At the PET-OMat-S (machine-learned potential) level, Na3BN2 in P21/c (biaxially strained by -0.8% in the (100) plane) shows a cell volume per atom of 13.9 Å^3/atom. When unstrained Na3BN2 (P21/c) is measured, the volume is 13.87 Å³/atom (diffraction).
According to DFT-PBEsol, Cs2Pb2Br3Cl3 in R-3m (biaxially strained by +1% in the (0001) plane) has a strain perpendicular to the (0001) plane of -1.374 %.